Q: What does DFT-LDA give for beta-tin (I41/amd)?
A: The unit-cell parameter a is 5.781 Å, the unit-cell edge length c is 3.135 Å, the theoretical density is 7.526 g/cc, the average nearest-neighbour interatomic distance is 2.995 Å and the shortest interatomic distance d_min is 2.995 Å.
In experiments on it, a = 5.83 Å (β) and the density is 7.2984 g/cm³ (293 K).

Q: What does DFT (PBE) give for BaSrZn2Ge2 (P-6m2)?
A: The unit-cell parameter a is 4.389 Å and the unit-cell edge length c is 9.619 Å.

Q: What does DFT (PBE) give for a Ge dopant on a Si site (Ge_Si) (site 1 of 2) in orthorhombic Co4HfZrSi4 (Cmmm) (with 25% germanium)?
A: The unit-cell parameter a is 5.311 Å, the cell length b is 9.736 Å, the unit-cell edge length c is 5.312 Å, the average of the 5 shortest interatomic distances from the doping site is 2.324 Å and the atomic volume change ΔΩ/Ω0 is 2.133 %.

Q: What does DFT (PBEsol) give for a N dopant on a C site (N_C) (site 4 of 5) in rhombohedral Al4HfZrC5 (R3m) (with 6.67% nitrogen)?
A: The unit-cell parameter a is 3.308 Å, the unit-cell edge length c is 40.71 Å, the average of the 5 shortest interatomic distances from the doping site is 2.047 Å and the atomic volume change ΔΩ/Ω0 is -0.855 %.

Task: estimate the DFT (r2SCAN) result for trigonal Hg3Zn3STe5 (P3m1).
Answer: unit-cell parameter a 4.397 Å and unit-cell edge length c 21.80 Å

Task: estimate the PBE+D3(BJ) result for a Ti dopant on a Sb site (Ti_Sb) (5-fold site) in orthorhombic antimony triselenide (Pnma) (1/16 substitution).
Answer: unit-cell parameter a 11.69 Å, cell length b 3.985 Å, unit-cell edge length c 11.31 Å, average of the 5 shortest interatomic distances from the doping site 2.552 Å and atomic volume change ΔΩ/Ω0 -0.035 %

Q: What does DFT (PBE) give for an As dopant on a P site (As_P) (site 1 of 2) in monoclinic Ga2AlN2P (Cm) (1/6 substitution)?
A: The unit-cell parameter a is 12.84 Å, the cell length b is 3.408 Å, the unit-cell edge length c is 8.162 Å, the average of the 4 shortest interatomic distances from the doping site is 2.335 Å and the atomic volume change ΔΩ/Ω0 is 0.841 %.

Task: estimate the DFT (PBE) result for monoclinic Cu3TeS3Cl (Cm) ((10-10) biaxial strain, ε∥ = -1.6%).
Answer: unit-cell parameter a 7.988 Å, cell length b 7.319 Å and unit-cell edge length c 5.569 Å

Q: What does DFT-LDA give for an In dopant on a Ge site (In_Ge) (site 2 of 2) in monoclinic Ge3Si3N8 (C2) (1/6 substitution)?
A: The unit-cell parameter a is 9.344 Å, the cell length b is 6.729 Å, the unit-cell edge length c is 6.570 Å, the average of the 4 shortest interatomic distances from the doping site is 2.043 Å and the atomic volume change ΔΩ/Ω0 is 3.320 %.

Task: estimate the DFT (PBE) result for Sb substituting for S in galena (PbS) (Fm-3m) (1 in 16).
Answer: unit-cell parameter a 6.032 Å, average of the 6 shortest interatomic distances from the doping site 3.100 Å and atomic volume change ΔΩ/Ω0 1.207 %

Task: estimate the r2SCAN+rVV10 result for a F dopant on a S site (F_S) (3-fold site) in rhombohedral PbZnS2 (R3m) (1/14 substitution).
Answer: unit-cell parameter a 3.805 Å, unit-cell edge length c 22.37 Å, average of the 3 shortest interatomic distances from the doping site 2.225 Å and atomic volume change ΔΩ/Ω0 -1.400 %

Q: What does DFT (PBEsol) give for monoclinic SnSi3 (Cm)?
A: The unit-cell parameter a is 6.986 Å, the cell length b is 4.033 Å, the unit-cell edge length c is 7.018 Å, the theoretical density is 3.614 g/cc, the average nearest-neighbour interatomic distance is 2.410 Å and the Sn–neighbour distance averaged over the 4 closest atoms is 2.543 Å.

Q: What does DFT (PBEsol) give for monoclinic GeSi2O6 (C2)?
A: The unit-cell parameter a is 8.659 Å, the cell length b is 4.923 Å and the unit-cell edge length c is 5.506 Å.

Task: estimate the DFT (PBEsol) result for orthorhombic MgCoGeO4 (Imma).
Answer: unit-cell parameter a 5.870 Å, cell length b 5.880 Å and unit-cell edge length c 8.334 Å

Q: What does PBE+D3(BJ) give for rhombohedral Zr2N2ClBr (R3m)?
A: The unit-cell parameter a is 3.619 Å, the unit-cell edge length c is 28.36 Å, the theoretical density is 5.047 g/cc, the average nearest-neighbour interatomic distance is 2.362 Å and the avg. interlayer spacing is 9.453 Å.

Q: What does DFT (PBEsol) give for Cl substituting for S (site 4 of 4) in K2Hg3Ge2S8 (C2) (12.5% Cl)?
A: The unit-cell parameter a is 10.04 Å, the cell length b is 7.922 Å, the unit-cell edge length c is 9.777 Å, the mean distance between the dopant and the closest atom is 2.278 Å and the atomic volume change ΔΩ/Ω0 is 0.686 %.

Task: estimate the DFT (r2SCAN) result for monoclinic Nb2Cr2CN (P21/m).
Answer: unit-cell parameter a 6.107 Å, cell length b 3.046 Å and unit-cell edge length c 7.298 Å

Task: estimate the DFT (PBEsol) result for 2H-ScCuO2 (P63/mmc).
Answer: unit-cell parameter a 3.203 Å and unit-cell edge length c 11.28 Å
In the lab, it shows a = 3.218, c = 11.405 Å (250 K, diffraction).

Q: What does DFT (PBEsol) give for a Zr dopant on an Y site (Zr_Y) in rhombohedral YScIn2N4 (R3m) (1/4 substitution)?
A: The unit-cell parameter a is 3.295 Å, the unit-cell edge length c is 31.90 Å, the average of the 6 shortest interatomic distances from the doping site is 2.273 Å and the atomic volume change ΔΩ/Ω0 is -1.172 %.

Task: estimate the DFT (PBEsol) result for tetragonal Zn2SSe (P-4m2).
Answer: unit-cell parameter a 3.883 Å and unit-cell edge length c 5.490 Å

Task: estimate the DFT (PBEsol) result for triclinic BaCdAs2O7 (P-1).
Answer: unit-cell parameter a 5.835 Å, cell length b 7.335 Å, unit-cell edge length c 7.735 Å, theoretical density 5.266 g/cc, average nearest-neighbour interatomic distance 1.840 Å and Ba–neighbour distance averaged over the 9 closest atoms 2.847 Å
Measurements on it find a = 5.811, b = 7.295, c = 7.72 Å (single crystal, single-crystal X-ray diffraction, on the paper's own axes).

Task: estimate the DFT (PBEsol) result for a Li dopant on a Zn site (Li_Zn) (site 1 of 2) in rhombohedral MgZnO2 (R3m) (1/8 substitution).
Answer: unit-cell parameter a 3.218 Å, unit-cell edge length c 31.50 Å, average of the 4 shortest interatomic distances from the doping site 1.988 Å and atomic volume change ΔΩ/Ω0 -0.869 %

Task: estimate the DFT (r2SCAN) result for trigonal Al2Cu (P-3m1).
Answer: unit-cell parameter a 2.825 Å and unit-cell edge length c 6.192 Å

Task: estimate the DFT (PBE) result for orthorhombic Ir3Pt (Cmmm).
Answer: unit-cell parameter a 5.498 Å, cell length b 7.784 Å and unit-cell edge length c 2.762 Å